Simulation summary

BaLi₂O₇Ta₂ (I4/mmm) by HSE06@PBE -> calculated Eg^dir 4.391 eV
tetragonal O₂Zr by GW (G₀W₀@PBE) -> calculated Eg^dir 5.734 eV [measured: O2Zr (tetragonal, P42/nmc): smallest direct gap 5.87 eV (film, nanostructure, 5 nm layers in Al2O3 nanolaminate, Al2O3 absorption subtracted, optical transmission and reflection)]
Ge₃Sn (P3m1) by PBE0 (remark: doubtful: the step to a band edge, which was taken from another method's bands, may not hold here) -> calculated Eg^dir 0.487 eV
SrLa2P2Cl2 (Cc), +0.5% biaxial strain in the (001) plane by PBEsol -> calculated Eg^dir 1.054 eV
GeSe₂Sn, two-dimensional structure, in-plane εxx = εyy = +1.5% by HSE06 -> calculated Eg^dir 1.785 eV
MoS₆Se₂W₃ (Cm), -0.8% strain applied along the [001] axis by rev-vdW-DF2 -> calculated Eg^dir 1.362 eV
W2S3Se (Pm) by rev-vdW-DF2 -> calculated Eg^dir 1.292 eV
Au₂P₃ (C2/m), +1.5% strain applied along the [001] axis by mBJ (remark: doubtful: the gap is so narrow that the bands may be crossed or inverted) -> calculated Eg^dir 0.409 eV
SiC (P63/mmc) by HSE06@PBE -> calculated Eg^dir 2.523 eV [measured: SiC (3C, F-43m): smallest direct gap 6.0 eV (298 K)]
HfO₄Ti (P2₁), -1% strain applied along the [100] axis by PBEsol -> calculated Eg^dir 2.537 eV
GeO₄Si (Imm2), P = 5 GPa by HSE06@PBE -> calculated Eg^dir 6.271 eV
AlAsInSb (Pmm2), biaxially strained by -1% in the (001) plane by PBEsol (remark: doubtful: the gap is so narrow that the bands may be crossed or inverted) -> calculated Eg^dir 0.023 eV
WMoS4 (P-6m2), -2% uniaxial strain along [11-20] by GFN1-xTB (tight binding) (remark: doubtful: it relaxed to a cell whose proportions differ from the given one's by over 8%) -> calculated Eg^dir 1.216 eV [measured: unstrained WMoS4 (alloy, P63/mmc): smallest direct gap 1.92 eV (80 K, reflectance)]
Al₂AsP (R3m), biaxially strained by -1% in the (0001) plane by HSE06@PBE -> calculated Eg^dir 2.964 eV
2H-GaSb by B3LYP (remark: doubtful: the run may have ended in a false, metastable or unconverged electronic or spin state) -> calculated Eg^dir 0.354 eV [measured: GaSb (P63mc): band gap 0.84 eV (nanostructure, monochromated valence EELS onset)]
2H-AsGa by GW (G₀W₀@PBE) -> calculated Eg^dir 0.893 eV [measured: AsGa (ZnS type, F-43m): band gap 1.35 eV (298 K)]
Cl₃CsPb (R3m), biaxially strained by -0.5% in the (0001) plane by HSE06@PBE -> calculated Eg^dir 2.463 eV
WMo3Se4Te4 (P3m1) by HSE06 -> calculated Eg^dir 1.242 eV
BrLi (P6₃/mmc), (10-10) plane strained biaxially by -3%, remaining dimensions unchanged by PBE -> calculated Eg^dir 5.175 eV [measured: unstrained BrLi (Fm-3m): optical gap 7.2 eV (lowest absorption peak)]
La8N4S3Se3 (Pm), -1.5% biaxial strain in the (001) plane by HSE06@PBE -> calculated Eg^dir 2.395 eV
CdPbSSe (R3m), biaxially strained by +1% in the (11-20) plane by PBE0@PBE -> calculated Eg^dir 1.949 eV
Zn4SSe2Te (P3m1), +1.6% biaxial strain in the (0001) plane by GLLB-SC -> calculated Eg^dir 0.998 eV
La₂S₂Te (P-3m1) by PBE -> calculated Eg^dir 2.166 eV
Ba2BiTaO6 (R-3) by HSE06+D3(BJ)-ATM -> calculated Eg^dir 3.609 eV [measured: Ba2BiTaO6 (R-3): band gap 3.2 eV (film, 40 nm, optical absorption)]
rock-salt ScN (Fm-3m), +3% biaxial strain in the (001) plane, other dimensions held by B3LYP -> calculated Eg^dir 2.475 eV [measured: unstrained ScN (rock-salt, Fm-3m): smallest direct gap 2.1 eV]
BeS₂Zn (R3m), biaxially strained by +3% in the (0001) plane by HSE06+D3(BJ) -> calculated Eg^dir 4.462 eV
Hf₂O₆SnSr (P4/mmm) by HSE06@PBE -> calculated Eg^dir 4.245 eV
AlCu₂GaO₄ (P-3m1), (0001) plane strained biaxially by -3%, remaining dimensions unchanged by WC -> calculated Eg^dir 2.130 eV
AlGaN₂ (P3m1), biaxially strained by +2% in the (11-20) plane by GW (G₀W₀@PBE) -> calculated Eg^dir 3.862 eV
MoNa₂O₆Ti (R3), (0001) plane strained biaxially by +3%, remaining dimensions unchanged by LDA -> calculated Eg^dir 1.800 eV
4H-SZn (P6₃mc), initial structure: P63mc, variant 1 by HSE06@PBE -> calculated Eg^dir 3.197 eV [measured: band gap 3.85 eV (4H)]
BGaP₂ (P-4m2) by GW (G₀W₀@PBEsol) -> calculated Eg^dir 1.382 eV